Simulation summary

MACE-MPA-0 (machine-learned potential) gives AgLaSTe [No. 14] (+1.6% (010) biaxial strain) a cell volume per atom of 26.2 Å3/atom.
In the lab, ZrOS (P213) shows a volume of 15.40 Å³/atom (diffraction). DFT-PBE predicts that ZrOS [P213] has a cell volume per atom of 15.8 Å3/atom.
DFT-r2SCAN predicts that Mo<sub>2</sub>WZrN<sub>4</sub> [No. 10] has a cell volume per atom of 10.5 Å3/atom.
DFT-PBE gives GaInAs<sub>2</sub> [No. 8] (uniaxially strained by -2.4% along [100]) a cell volume per atom of 26.4 Å3/atom.
In experiments on ZnCaSi2O6 (C2/c), the volume is 11.18 Å³/atom (diffraction). DFT-r2SCAN gives petedunnite (ZnCaSi<sub>2</sub>O<sub>6</sub>) [No. 15] a cell volume per atom of 11.1 Å3/atom.
TPSS predicts that YScInN3 [P3m1] has a cell volume per atom of 13.0 Å3/atom.
DFT (LDA) predicts that Ga<sub>4</sub>Te<sub>2</sub>SeS [No. 156] has a cell volume per atom of 25.8 Å3/atom.
PET-OMat-S (machine-learned potential) gives VTaS<sub>5</sub> [No. 107] a cell volume per atom of 32.1 Å3/atom.
PET-OMat-S (machine-learned potential) predicts that Ga<sub>2</sub>AlIn<sub>3</sub>N<sub>6</sub> [No. 157] has a cell volume per atom of 13.7 Å3/atom.
EAM (force field) predicts that Al<sub>2</sub>AgNi [No. 160] (-1.5% (0001) biaxial strain) (remark: doubtful: it relaxed to a cell whose proportions differ from the given one's by over 8%) has a cell volume per atom of 15.3 Å3/atom.
DFT-PBE predicts that HfMgSi<sub>2</sub>O<sub>7</sub> [No. 5] (+1.2% (010) biaxial strain) has a cell volume per atom of 11.9 Å3/atom.
MACE-MPA-0 (machine-learned potential) gives Sn5SeTe4 [R-3m] (+0.5% biaxial strain in the (0001) plane) a cell volume per atom of 31.7 Å3/atom.